Crystal, Space group, Case, Theory, Remark, Result, measured
scandium bismuth selenide Sc4Bi3Se, #166, -, r2SCAN+rVV10, -, formation energy -1.07 eV per atom, -
Br2Ho2S, #166, -, rev-vdW-DF2, -, density 6.81 g/cm³; energy above competing phases -61 meV/atom; states at Fermi level 0.30 per eV per atom, -
L-FMg2N, -, -, hybrid DFT (HSE06), -, calculated least direct gap 3.74 eV, -
A15 AuZr3, #223, -, "r2SCAN, for the best-conducting or the mean polarisation", above a zero of ε1 at 0.72 eV that is too damped to count, energy of the lowest plasmon for the best-conducting or the mean polarisation 15.72 eV, -
Sr(SCN)2, C2/c, -, r2SCAN+rVV10, -, bulk modulus 30 GPa, -
L12 Pt3Y, #221, -, DFT (r2SCAN), -, bulk modulus 186 GPa, -
LaPdSn intermetallic, #62, "wavelength: 800, thickness: 10", DFT (PBEsol), -, least plasma energy over polarisations 2.63 eV; ratio of the second-greatest to the greatest of the three principal plasma energies 0.93; reflectance at 800 nm 49 %; plasmonic quality −ε1/ε2 at 800 nm 0.00; lightness L* 76; redness a* -2, -
TiP-type AsZr, #194, -, DFT (r2SCAN), -, "resistivity at 300 K of a square wire 8 nm wide in r2SCAN, with any correction for spin-orbit coupling 55.4 μΩ cm; Drude lifetime of the electrons at 300 K in r2SCAN, with any correction for spin-orbit coupling 15.2 fs; phonon-limited resistivity at 77 K by Ziman's formula in r2SCAN, with any correction for spin-orbit coupling 5.29 μΩ cm; plasma energy in r2SCAN, with any correction for spin-orbit coupling 2.95 eV; rise of the phonon-limited resistivity with temperature at 300 K in r2SCAN, with any correction for spin-orbit coupling 0.366 % per K; ratio of the highest to the lowest resistivity by direction 1.61", -
calcium cadmium selenide Ca4CdSe5, #160, -, DFT (r2SCAN), -, formation energy -1.75 eV per atom, -
Tb2Mg, I4/mmm, (101) surface, DFT (r2SCAN), -, surface energy 1.02 J/m², -
RbLiO, Pnma, -, optB86b-vdW, -, volume 16.9 Å³ per atom, volume = 17.11 Å³/atom (diffraction)
HoCoSi2, Cmcm, -, DFT (r2SCAN), -, density 7.33 g/cm³; energy above competing phases -2 meV/atom; states at Fermi level 0.44 per eV per atom, -